DFT results

When Nb2O5 (C2/c) is measured, the volume is 11.91 Å³/atom (diffraction).
Q: What does HSE06 hybrid DFT give for B-Nb2O5 in C2/c?
A: The mean atomic volume is 12 Å3/atom.

Experimentally, BaMnO4 (Pnma) has a volume of 15.10 Å³/atom (diffraction).
Task: estimate the r2SCAN meta-GGA result for barite-type BaMnO4.
Answer: mean atomic volume 15 Å3/atom

Q: What does r2SCAN meta-GGA give for Co2TeO6 in P4_2/mnm?
A: The mean atomic volume is 10 Å3/atom.

Q: What does r2SCAN meta-GGA give for HfNb5Mo6 in P4/mmm?
A: The mean atomic volume is 17 Å3/atom.